With HSE06+D3(BJ), we obtain for a Zn_Ga center (site 1 of 3) in ordered In0.25Ga0.75Te (P63mc, #186) (1-in-18 replacement) a computed widest gap near the Fermi level of 0.539 eV and a computed gap between filled and empty levels of 0.000 eV.
Calculations on Bi substituting for Sb in SbSe2 (C2/m) (1 in 12) with DD-RSH-CAM yield a computed widest gap near the Fermi level of 1.127 eV and a computed gap between filled and empty levels of 1.127 eV.
With r2SCAN, we obtain for a Pt_Zn center (site 2 of 3) in Zn3Mo2O9 (P21/m, #11) (1-in-6 replacement) a computed widest gap near the Fermi level of 2.083 eV and a computed gap between filled and empty levels of 2.083 eV.
With HISS, we obtain for a Fe_Mo center in La2MoO5 (I4/m, #87) (1-in-4 replacement) (remark: doubtful) a computed widest gap near the Fermi level of 1.093 eV.
With r²SCAN-L, we obtain for a B_N center in pyrite-type GeN2 (Pa-3, #205) (1-in-16 replacement) a computed widest gap near the Fermi level of 1.577 eV and a computed gap between filled and empty levels of 0.000 eV.
Calculations on Pt substituting for Co in CoPS (Pca21) (1 in 8) with r2SCAN yield a computed widest gap near the Fermi level of 1.415 eV and a computed gap between filled and empty levels of 0.000 eV. As measured, undoped CoPS (pyrite-type derivative, tetragonal) has a band gap of 0.4 eV (298 K).
Calculations on a V_In[0] center in Ag2In2GeO6 (C2/m, #12) (cell size N_atoms = 33) with r²SCAN+D3(BJ) (remark: doubtful: the moment doesn't fit the electron count, so bands are partly filled on this k-mesh) yield a computed widest gap near the Fermi level of 1.335 eV and a computed gap between filled and empty levels of 0.000 eV.
Calculations on HfNb3O6 (R-3) with DD-RSH-CAM yield a computed widest gap near the Fermi level of 2.422 eV and a computed gap between filled and empty levels of 2.422 eV.
Calculations on a neutral Br vacancy in Tl6SBr4 (P4/mnc) (44-atom cell) with LDA yield a computed widest gap near the Fermi level of 1.257 eV and a computed gap between filled and empty levels of 0.000 eV.
With HSE06, we obtain for a C_S center in PtS (P42/m, #84) (1-in-16 replacement) a computed widest gap near the Fermi level of 1.184 eV and a computed gap between filled and empty levels of 1.184 eV. Experimentally, PtS (tetragonal, B17, P42/mmc) has a band gap of 0.64 eV (polycrystal, thermal gap, p-type).
With HSE06, we obtain for a Zn_i[0] center in Cd3Zn2SSe4 (Cm, #8) (cell size N_atoms = 30) a computed widest gap near the Fermi level of 0.889 eV and a computed gap between filled and empty levels of 0.889 eV.
Calculations on F substituting for O in cubic CdO2 (Pa-3) (1 in 16) with HSE06 yield a computed widest gap near the Fermi level of 3.062 eV and a computed gap between filled and empty levels of 0.000 eV.
With HSE06+D3(BJ), we obtain for a Cu_Ge center in GeS2 (P42/nmc, #137) (1-in-8 replacement) a computed widest gap near the Fermi level of 1.559 eV, a computed gap between filled and empty levels of 0.000 eV, a net spin moment of the cell of 0.999 μB and a largest spin moment on one atom of 0.115 μB. As measured, undoped GeS2 (phase not stated) has a band gap of 3.4 eV.
With HSE06, we obtain for a Sc_Al center (site 2 of 2) in Zn3Al2Sn3N8 (P-4, #81) (1-in-4 replacement) a computed widest gap near the Fermi level of 1.950 eV and a computed gap between filled and empty levels of 1.950 eV.
Calculations on Sr6TiO8 (Fm-3m, #225) with DD-r²SCANH yield a computed widest gap near the Fermi level of 6.042 eV and a computed gap between filled and empty levels of 6.042 eV.
Calculations on MgNi4O8 (R-3m, #166) with r2SCAN yield a computed widest gap near the Fermi level of 0.207 eV and a computed gap between filled and empty levels of 0.207 eV.
With HSE06, we obtain for double perovskite Ca2MnWO6 (remark: not the ground state) a computed widest gap near the Fermi level of 2.622 eV, a computed gap between filled and empty levels of 2.622 eV and a largest spin moment on one atom of 4.400 μB. Experimentally, it has an ordered moment of 4.91 μB (for Mn, 1.9 K, neutron powder diffraction).
With MS1, we obtain for a Cl_Se center (site 1 of 3) in Bi3AsSe3 (P21/m, #11) (1-in-12 replacement) (remark: doubtful: the cells may differ in a second way, such as a distortion that only some of them made, so their differences needn't come from the stated change) a computed widest gap near the Fermi level of 0.397 eV and a computed gap between filled and empty levels of 0.000 eV.
With HSE06, we obtain for a Si_Al center (site 2 of 2) in Al4TiGeO10 (Amm2, #38) (x_Si = 25%) (remark: doubtful: the moment doesn't fit the electron count, so bands are partly filled on this k-mesh) a computed widest gap near the Fermi level of 3.921 eV, a computed gap between filled and empty levels of 0.000 eV, a net spin moment of the cell of 0.500 μB and a largest spin moment on one atom of 0.472 μB.
With HSE06+D3(BJ), we obtain for a P_Se center (next to 1 Ga and 2 In) in In3GaSe2S2 (Cm, #8) (1-in-6 replacement) a computed widest gap near the Fermi level of 1.141 eV and a computed gap between filled and empty levels of 0.000 eV.
With r²SCAN+rVV10, we obtain for Zn substituting for Cu in LiCuIn2S4 (I-4) (1 in 4) a computed widest gap near the Fermi level of 0.999 eV and a computed gap between filled and empty levels of 0.000 eV.
With DD-RSH-CAM, we obtain for a Cd_In center in ordered In0.2Al0.8P (I-4m2, #119) (1-in-5 replacement) a computed widest gap near the Fermi level of 1.850 eV, a computed gap between filled and empty levels of 0.000 eV, a net spin moment of the cell of 1 μB and a largest spin moment on one atom of 0.085 μB.
With B3PW91, we obtain for a Se_S[0] center in BaLaCuS2Se (Cmcm, #63) (cell size N_atoms = 36) a computed widest gap near the Fermi level of 2.726 eV and a computed gap between filled and empty levels of 2.726 eV.
Calculations on a Se_Li center in ilmenite-type LiNbO3 (1-in-8 replacement) with B3LYP yield a computed widest gap near the Fermi level of 2.107 eV, a computed gap between filled and empty levels of 0.000 eV, a net spin moment of the cell of 1 μB and a largest spin moment on one atom of 0.406 μB. Measurements on undoped LiNbO3 (ferroelectric, congruent, R3c) find an optical gap of 3.94 eV (UV-VIS absorption).